formula & symmetry & system & method & volume [A^3/atom] & measured \\
\hline
A15 V₃Si & - & - & DFT (r2SCAN) & 12.8 & volume 13.24 Å³/atom (diffraction) \\
tantalum molybdenum silicide (Ta₅MoSi₈) & Amm2 & - & DFT (PBEsol) & 14.7 & - \\
Cs3KRb2O6 & Imm2 & +1.2% biaxial strain in the (001) plane & DFT (PBEsol) & 23.7 & - \\
ScRuSn5 & P4/mmm & - & hybrid DFT (HSE06) & 22.6 & - \\
Pd₈CuNiIn₆ intermetallic & I4/mmm & - & DFT (r2SCAN) & 16.3 & - \\
Ag₃NbP₂Cl₂ & Fmm2 & - & rev-vdW-DF2 & 20.7 & - \\
Mo & - & -1.2% uniaxial strain parallel to [001] & spline MEAM (force field) & 15.8 & unstrained Mo (Im-3m): volume 15.58 Å³/atom (diffraction) \\
Ru₁₃Ir₃ intermetallic & P4/mmm & - & DFT (PBEsol) & 14.0 & - \\
Li2MgSiS4 & I-4 & - & hybrid DFT (HSE06) & 20.2 & - \\
cesium gold bismuth phosphide (Cs₄Au₂BiP) & Amm2 & - & DFT (PBEsol) & 38.2 & - \\
RhSn₂ intermetallic & Cmce & -1% uniaxial strain parallel to [100] & DFT (PBEsol) & 20.1 & unstrained RhSn2 (I4/mcm): volume 19.37 Å³/atom (diffraction) \\
tungsten tin selenide (WSn₃Se₈) & P3m1 & - & r2SCAN+rVV10 & 25.1 & - \\
MnFe₃Ni₁₂ intermetallic & P4/mmm & - & DFT (r2SCAN) & 10.9 & - \\
K₂Sn₄SeS₇ & P1 & - & PET-OMAD-S (machine-learned potential) & 29.1 & - \\
Ta2Co & I4/mcm & +1.6% uniaxial strain along [001] & DFT (r2SCAN) & 15.4 & unstrained Ta2Co (I4/mcm): volume 15.49 Å³/atom (diffraction) \\
strontium chromium oxide (Sr₃Cr₂O₈) & R-3m & +1.5% uniaxial strain parallel to [0001] & MACE-MPA-0 (machine-learned potential) & 14.6 & unstrained Sr3Cr2O8 (R-3m): volume 13.89 Å³/atom (diffraction) \\